First-principles data

Crystal, Symmetry, System, Theory, Remark, Magnetization M [μB/atom], observed
Rh3Ni7, C2/m, +2% biaxial strain in the (100) plane, r2SCAN meta-GGA, -, 0.88, -
Mg2Sc3MnS8, R-3m, at 3 GPa, HSE12, -, 0.29, -
RhCo7, Fm-3m, -, DFT (PBEsol), -, 1.59, -
Hf2Re3Fe, R-3m, on the lattice of Hf2Mn3Fe, r2SCAN meta-GGA, -, 0.44, -
FePt3Cd2, P4/mmm, on the lattice of FePt3Zn2, r2SCAN meta-GGA, -, 0.61, -
MnPtO4, C2/m, -, PBEsol+SOC, -, 0.50, -
Mo2Pt2Se5Te3, Pm, on the lattice of Hf2Pt2Se5Te3, rev-vdW-DF2, -, 0.12, -
NbRh2Fe, P4/mmm, -, DFT (PBEsol), -, 0.78, -
AlCrRh4Ga2, P4/mmm, at 3 GPa, HSE06 hybrid DFT, -, 0.00, -
fct FePt, -, at 2 GPa, HSE03, -, 1.80, FePt (P4/mmm) at ambient pressure: net moment = 1.7 μB/atom
VTe2, R3m, at 1.5 GPa, r2SCAN+D3(BJ), -, 0.34, -
Nb2VMn3, P63/mmc, spins 120° order, rVV10, doubtful, 0.00, -
Ba2MgRhO6, Fm-3m, -, HSE06 hybrid DFT, not the ground state, 0.30, -
ErOCl, P4/nmm, -, DFT (PBEsol), -, 1.00, -
Cr3As2O8, P-1, on the lattice of Cu3As2O8, HSE06 hybrid DFT, -, 0.92, -
Rb2VBr5, I4mm, -, DFT (PBEsol), -, 0.25, -
Ti2SiCrC4, P3m1, on the lattice of Ti2SiMoC4, DFT (PBEsol), -, 0.23, -
Zn3FeS4, I-42m, -, HISS, -, 0.50, -
LuNi7O12, Im-3, -, DFT (PBEsol), -, 0.09, -
VSn4S8Se2, P3m1, -, r2SCAN meta-GGA, -, 0.07, -
FrCrF6, R-3m, spins alternating (10-10) planes, HSE06 hybrid DFT, -, 0.00, -
Ti3Cu4, I4/mmm, +1.5% uniaxial strain along [110], SOGGA, -, 0.05, -
Mn3FePd2, P4/mmm, -, DFT-LDA, -, 1.81, -
MoPt3, Pm-3m, -0.75% biaxial strain in the (001) plane, r2SCAN meta-GGA, -, 0.53, -
CaRhCoP2, I-4m2, at 4 GPa, DFT (PBEsol), -, 0.08, -
MnTiVO4, Cm, +1.6% biaxial strain in the (010) plane, v2-sregTM, -, 0.39, -
Pb2FeTaO6, P4/mmm, -, DFT-LDA, not the ground state, 0.38, -
Cs2MgCoAg2S4, C222, -, DFT (PBEsol), -, 0.30, -
FePt2Ga, I4/mmm, +2% uniaxial strain along [001], WC, -, 0.83, -
LiFeHfSnO6, R3, on the lattice of LiFeHfTiO6, HSE06 hybrid DFT, -, 0.50, -
CoPt7, Fm-3m, spins ferromagnetic, TM, doubtful, 0.48, -
ScNiSb, F-43m, on the lattice of LuNiSb, r2SCANh, -, 0.00, -